DFT-r2SCAN predicts that wurtzite cadmium selenide has a shear modulus (Hill average) of 14.82 GPa, a Young's modulus (Hill average) of 40.60 GPa, an elastic constant C11 of 72.63 GPa, an elastic constant C12 of 44.59 GPa, an elastic constant C13 of 37.63 GPa and an elastic constant C33 of 82.22 GPa. In experiments on it, the shear modulus is 15.3 GPa, the Young's modulus is 42 GPa, the C11 is 74.9 GPa (single crystal, 298 K), the C12 is 46.1 GPa (wurtzite), the C13 is 39.3 GPa (at room temperature, on a single crystal) and the C33 is 83.6 GPa (hexagonal, single crystal, constant electric field).
PET-MAD-S 1.6 (machine-learned potential) predicts that Ti4Mo3 in Cm has a shear modulus (Hill average) of 48.45 GPa, a Young's modulus (Hill average) of 130.8 GPa, a Poisson's ratio (Hill average) of 0.350, a longitudinal speed of sound in a polycrystal of 5.514 km/s, a transverse speed of sound in a polycrystal of 2.647 km/s and an elastic Debye temperature of 348.4 K.
MACE-MPA-0 (machine-learned potential) predicts that CrTi2N3 in C2/m, No. 12 has a shear modulus (Hill average) of 123.8 GPa, a Young's modulus (Hill average) of 316.8 GPa and a Poisson's ratio (Hill average) of 0.280.
PET-OMat-S (machine-learned potential) predicts that CoZrScGe2 in C2/m, No. 12 has a shear modulus (Hill average) of 68.55 GPa, a Young's modulus (Hill average) of 173.7 GPa and a Poisson's ratio (Hill average) of 0.267.
PET-MAD-S 1.6+D3(BJ) (machine-learned potential) gives Po3Bi2 in R-3m, No. 166 a shear modulus (Hill average) of 14.46 GPa, a Young's modulus (Hill average) of 38.58 GPa, an elastic constant C11 of 58.06 GPa, an elastic constant C12 of 24.00 GPa, an elastic constant C13 of 33.51 GPa and an elastic constant C33 of 50.52 GPa.
DFT-PBEsol gives Sn4MnTe5 in I4, No. 79 (remark: not the ground state) a shear modulus (Hill average) of 25.27 GPa, a Young's modulus (Hill average) of 63.75 GPa, an elastic constant C11 of 110.2 GPa, an elastic constant C12 of 25.59 GPa, an elastic constant C13 of 6.72 GPa and an elastic constant C33 of 104.4 GPa.
PET-MAD-S 1.6 (machine-learned potential) predicts that Ba2Sc2Au2Te5Se in Pm has a shear modulus (Hill average) of 19.75 GPa, a Young's modulus (Hill average) of 50.55 GPa, a highest zone-centre vibration of the computed cell of 234.7 cm⁻¹, an energy of mixing from BaScAuTe3 and BaScAuSe3 in the P21/m structure of 6.097 meV/atom, a Poisson's ratio (Hill average) of 0.279 and a longitudinal speed of sound in a polycrystal of 3.105 km/s.
HISS predicts that PtNiTi2Ge2 in P-4m2, No. 115 has a shear modulus (Hill average) of 86.22 GPa, a Young's modulus (Hill average) of 222.7 GPa, an energy of mixing from TiPtGe and TiNiGe in the F-43m structure of 25.43 meV/atom, a Poisson's ratio (Hill average) of 0.291, a longitudinal speed of sound in a polycrystal of 5.825 km/s and a transverse speed of sound in a polycrystal of 3.160 km/s.
DFT-r2SCAN predicts that Sc5As3Se3 in Pmm2 has a shear modulus (Hill average) of 5.78 GPa, a Young's modulus (Hill average) of 16.32 GPa, a Poisson's ratio (Hill average) of 0.413, a longitudinal speed of sound in a polycrystal of 3.348 km/s, a transverse speed of sound in a polycrystal of 1.291 km/s and an elastic Debye temperature of 140.4 K.
DFT-PBEsol predicts that Hg2CdMgSe4 in I-42m, No. 121 has a shear modulus (Hill average) of 14.49 GPa, a Young's modulus (Hill average) of 39.66 GPa, an elastic constant C11 of 61.59 GPa, an elastic constant C12 of 45.45 GPa and an elastic constant C13 of 44.50 GPa.
PET-OMat-S (machine-learned potential) gives SnAg2STe2 in Cmc21, No. 36 a shear modulus (Hill average) of 11.49 GPa, a Young's modulus (Hill average) of 31.40 GPa, a Poisson's ratio (Hill average) of 0.367, a longitudinal speed of sound in a polycrystal of 3.135 km/s, a transverse speed of sound in a polycrystal of 1.437 km/s and an elastic Debye temperature of 153.6 K.
PET-OMat-S (machine-learned potential) gives Ta4GeSi in P4/mcc, No. 124 a shear modulus (Hill average) of 106.4 GPa, a Young's modulus (Hill average) of 271.9 GPa, an elastic constant C11 of 319.7 GPa, an elastic constant C12 of 163.6 GPa, an elastic constant C13 of 131.1 GPa and an elastic constant C33 of 346.2 GPa.
DFT-PBEsol gives lanthanum yttrium oxide in R-3, No. 148 a shear modulus (Hill average) of 48.08 GPa, a Young's modulus (Hill average) of 127.8 GPa, an elastic constant C11 of 230.6 GPa, an elastic constant C12 of 126.7 GPa, an elastic constant C13 of 84.30 GPa and an elastic constant C33 of 136.7 GPa.
DFT-PBEsol predicts that gadolinium scandate in P21/m, No. 11 has a shear modulus (Hill average) of 48.36 GPa, a Young's modulus (Hill average) of 120.9 GPa, a largest spin moment on one atom of 6.851 μB, a Poisson's ratio (Hill average) of 0.250, a longitudinal speed of sound in a polycrystal of 4.892 km/s and a transverse speed of sound in a polycrystal of 2.824 km/s. As measured, GdScO3 (Pnma) has a longitudinal speed of sound of 6.57 km/s (averaged as for a polycrystal, from the elastic constants) and a transverse speed of sound of 3.55 km/s (averaged as for a polycrystal, from the elastic constants).
PET-OMat-S (machine-learned potential) gives Hf2Au8Zn in Immm a shear modulus (Hill average) of 26.85 GPa, a Young's modulus (Hill average) of 75.38 GPa, a Poisson's ratio (Hill average) of 0.404, a longitudinal speed of sound in a polycrystal of 3.186 km/s, a transverse speed of sound in a polycrystal of 1.281 km/s and an elastic Debye temperature of 163.5 K.
PET-OMAD-S (machine-learned potential) gives La3Pt4Cd4 in Immm a shear modulus (Hill average) of 14.99 GPa, a Young's modulus (Hill average) of 42.57 GPa, a highest zone-centre vibration of the computed cell of 160.6 cm⁻¹, a Poisson's ratio (Hill average) of 0.420, a longitudinal speed of sound in a polycrystal of 3.148 km/s and a transverse speed of sound in a polycrystal of 1.168 km/s.
r2SCAN+D3(BJ) predicts that NaH in Fm-3m has a shear modulus (Hill average) of 23.47 GPa, a Young's modulus (Hill average) of 54.21 GPa, an elastic constant C11 of 55.36 GPa, an elastic constant C12 of 11.60 GPa, an elastic constant C44 of 24.59 GPa and a Poisson's ratio (Hill average) of 0.155.
PET-OMat-S (machine-learned potential) gives Pb4SrSe5 in Immm, No. 71 a shear modulus (Hill average) of 23.75 GPa, a Young's modulus (Hill average) of 60.48 GPa, a Poisson's ratio (Hill average) of 0.273, a longitudinal speed of sound in a polycrystal of 3.257 km/s, a transverse speed of sound in a polycrystal of 1.819 km/s and an elastic Debye temperature of 193.3 K.
Stillinger-Weber (force field) predicts that Zn4S3Te in I-42m has a shear modulus (Hill average) of 34.67 GPa, a Young's modulus (Hill average) of 91.51 GPa, an elastic constant C11 of 120.3 GPa, an elastic constant C12 of 66.82 GPa, an elastic constant C13 of 67.13 GPa and an elastic constant C33 of 119.2 GPa.
DFT-HSE06 predicts that Cd4SeSTe2 in I-4, No. 82 has a shear modulus (Hill average) of 16.00 GPa, a Young's modulus (Hill average) of 43.08 GPa, an energy of mixing from Cd2SeTe and Cd2STe in the I-42d structure of 0.874 meV/atom, a Poisson's ratio (Hill average) of 0.346, a longitudinal speed of sound in a polycrystal of 3.530 km/s and a transverse speed of sound in a polycrystal of 1.712 km/s.
EAM (force field) predicts that Cu2PtCo in I4/mmm, No. 139 has a shear modulus (Hill average) of 52.68 GPa, a Young's modulus (Hill average) of 143.8 GPa, an elastic constant C11 of 214.7 GPa, an elastic constant C12 of 169.8 GPa, an elastic constant C13 of 156.4 GPa and an elastic constant C33 of 206.7 GPa.
PET-OMat-S (machine-learned potential) gives Mo6NbTa5 in Immm, No. 71 a shear modulus (Hill average) of 58.65 GPa, a Young's modulus (Hill average) of 161.6 GPa, a Poisson's ratio (Hill average) of 0.378, a longitudinal speed of sound in a polycrystal of 4.807 km/s, a transverse speed of sound in a polycrystal of 2.131 km/s and an elastic Debye temperature of 279.3 K.
PET-OMat-S (machine-learned potential) predicts that NiIr3 in Pmmm, No. 47 has a shear modulus (Hill average) of 158.0 GPa, a Young's modulus (Hill average) of 403.7 GPa, a Poisson's ratio (Hill average) of 0.277, a longitudinal speed of sound in a polycrystal of 5.157 km/s, a transverse speed of sound in a polycrystal of 2.863 km/s and an elastic Debye temperature of 396.9 K.
SevenNet-l3i5+D3(BJ) (machine-learned potential) gives Zr4S3OH4Br4 in R3m, No. 160 a shear modulus (Hill average) of 18.40 GPa, a Young's modulus (Hill average) of 49.00 GPa, an elastic constant C11 of 160.2 GPa, an elastic constant C12 of 86.73 GPa, an elastic constant C13 of 11.80 GPa and an elastic constant C33 of 37.45 GPa.